DFT results

As measured, WO3 (P21/c) has a band gap of 2.8 eV (n-type). With DFT (r2SCAN), we obtain for tetragonal tungsten trioxide (space group #140) a computed band gap of 1.05 eV.
Measurements on GdFeSi (P4/nmm) find a saturation moment per atom of 2.37 μB (PbFCl type). With DFT-PBE, we obtain for tetragonal GdFeSi (space group #129) a magnetic moment of 0.00 μB per atom.
Experiment gives Cs2SnI2Cl2 (I4/mmm) an optical gap of 2.62 eV. With evGW0 from PBE, we obtain for Cs2SnI2Cl2 (space group Fmm2) a least direct gap by evGW0 of 2.73 eV.
With DFT-PBE, we obtain for tetragonal Li2Be5H12 (space group #82) a computed least direct gap of 5.51 eV.
With r2SCAN+rVV10, we obtain for orthorhombic Cu2GaSe2I (space group #36) a bulk modulus of 62 GPa.
Calculations on Rb2MgBr4 (space group I4/mmm) with hybrid DFT (HSE06) yield a computed least direct gap of 5.29 eV.
Calculations on monoclinic Pb8Te7I2 (space group #8) with DFT-PBEsol yield a magnetic moment of 0.00 μB per atom.
With DFT-PBE, we obtain for chalcopyrite BeSiN2 (space group I-42d) a magnetic moment of 0.00 μB per atom.
Calculations on LiCoTiNbO6 (space group R3) with r2SCAN+U yield a computed least direct gap of 2.89 eV.
Calculations on CsHgI (space group P63/mmc) with DFT-PBE yield a formation energy of -1.00 eV per atom.
Calculations on tetragonal Ta3I6Br (space group #87) with r2SCAN+rVV10 yield a formation energy of -0.57 eV per atom.
Calculations on tetragonal Sc3W15Au2 (space group #123) with DFT-PBE yield a formation energy of -0.13 eV per atom.
Calculations on tetragonal La4Cu2O4Se3 (space group #139) with hybrid DFT (HSE06) yield a computed least direct gap of 2.78 eV.
Calculations on K2PtCl6-type rubidium hexachlorotellurate with r2SCAN+rVV10 yield a magnetic moment of 0.00 μB per atom.
Calculations on rhombohedral RuIr2B2 (space group #160) with DFT-PBE yield a density of 14.86 g/cm³, an energy above competing phases of 13 meV/atom, a cohesive energy of 6.99 eV/atom and a states at Fermi level of 0.60 per eV per atom.
Calculations on rhombohedral Mn3Fe5Co8 (space group #166) with DFT (r2SCAN) yield a largest atomic moment of 3.24 μB, a magnetisation of 2.35 T, a size of the spin polarisation at Fermi level of 68 % and a lead of parallel spins over the best other order of 124 meV per magnetic atom.
With r2SCAN+rVV10, we obtain for hexagonal LiBeSb (space group #186) a magnetic moment of 0.00 μB per atom.
With DFT-PBE, we obtain for TiVMoMn (space group F-43m) a volume of 13.8 Å³ per atom.
With DFT (r2SCAN), we obtain for Co2SiP (space group P21/c) a density of 6.50 g/cm³, an energy above competing phases of -24 meV/atom, a cohesive energy of 4.89 eV/atom and a states at Fermi level of 0.17 per eV per atom.
Calculations on orthorhombic Mg3I2Cl4 (space group #64) with hybrid DFT (HSE06) yield a computed least direct gap of 5.70 eV.
Calculations on tetragonal IrMoO4 (space group #113) with DFT-PBE yield a computed band gap of 0.05 eV.
Calculations on cubic K2NiBr6 (space group #225) with hybrid DFT (HSE06) yield a computed least direct gap of 0.77 eV.
When Tl2TeBr6 (P4/mnc) is measured, the volume is 33.10 Å³/atom (diffraction). Calculations on tetragonal Tl2TeBr6 (space group #128) with DFT-PBE yield a volume of 36.2 Å³ per atom.
Calculations on monoclinic Cs3AuO3 (space group #12) with hybrid DFT (HSE06) yield a volume of 24.9 Å³ per atom.